| Compound | Space group | System | Method | V/N [Å^3/atom] | experiment |
|---|---|---|---|---|---|
| Mn4Cu3Sn | No. 166 | - | r2SCAN | 14 | - |
| Li2Y2Sn2Mo9O24 | R3m | - | r2SCAN+rVV10 | 12 | - |
| CsGaTe2 | No. 15 | - | r2SCANh | 42 | - |
| BaMnTaN3 | P21 | - | r2SCAN | 16 | - |
| Zn3MoO6 | No. 157 | - | r2SCAN | 15 | - |
| Rb10MnGa3Al6O20(OH)4 | No. 1 | - | r2SCAN+rVV10 | 15 | - |
| MgAuScSiS4 | C2/m | - | r2SCAN+rVV10 | 24 | - |
| CrFe3As3 | Cm | - | r2SCAN+rVV10 | 15 | - |
| LuY5Cu6Ge6 | No. 146 | spin-restricted | r2SCAN+rVV10 | 19 | - |
| Bi2GeTe4 | No. 166 | - | r2SCAN+D4 | 33 | volume = 29.61 Å³/atom (diffraction) |
| BiSbS3 | No. 62 | spin-restricted | r2SCAN+rVV10 | 25 | - |
| K2ReCl2F4 | No. 148 | - | r2SCAN | 20 | - |
| AgP | No. 12 | spin-restricted | r2SCAN+rVV10 | 18 | - |
| NbFe6Al5 | No. 10 | - | r2SCAN | 13 | - |
| Ag3InGeO5 | No. 8 | - | r2SCAN | 13 | - |
| WGa | No. 57 | - | r2SCAN | 18 | - |